With SevenNet-l3i5 (machine-learned potential), we obtain for Si₅C₃ (#121) (+1.5% uniaxial strain along [001]) a volume of 12.8 Å³ per atom.
Calculations on Hg₂Cd₄STe₅ (#156) with PET-OMAD-S (machine-learned potential) yield a lowest optical phonon at the zone centre (negative if imaginary) of 14.17 cm⁻¹.
Calculations on AuMgO₂ (#12) with HSE06 yield a volume of 12.1 Å³ per atom.
With SevenNet-0 (machine-learned potential), we obtain for V2GaC (P63/mmc) a volume of 12.0 Å³ per atom.
With mBEEF, we obtain for SnHfO3 (R3m) a mean electron mass of 0.43 electron masses.
With HISS, we obtain for SnZnLi₂SeTe₃ (#8) a mean electron mass of 0.25 electron masses.
With HISS+SOC, we obtain for Cd₂ZnBeSeTe₃ (#38) a longitudinal speed of sound in a polycrystal of 3.859 km/s, a transverse speed of sound in a polycrystal of 2.046 km/s and an elastic Debye temperature of 223.6 K.
Calculations on MgCu2B2 (I4/mmm) with LDA yield a density of states within about 0.2 eV of the Fermi level of 0.352 states/eV per atom.
Calculations on CrB-type molybdenum monoboride (+1% biaxial strain in the (010) plane) with LDA yield a density of states within about 0.2 eV of the Fermi level of 0.442 states/eV per atom, a mean Fermi velocity of 5.897 10⁵ m/s, an energy relative to the unstrained cell of 3.625 meV/atom and a mean in-plane stress, positive in tension of 5.863 GPa.
With PET-OMAD-S (machine-learned potential), we obtain for RuVNbC (#187) (remark: without LO-TO splitting) a top optical phonon of 672 cm⁻¹.
With PET-MAD-S 1.6 (machine-learned potential), we obtain for tellurium dioxide (#19) a volume of 15.7 Å³ per atom. Experiment gives it a volume of 15.23 Å³/atom (diffraction).
Calculations on vacancy-ordered double perovskite RuCs₂Br₆ with vdW-DF2 yield a largest spin moment on one atom of 1.435 μB.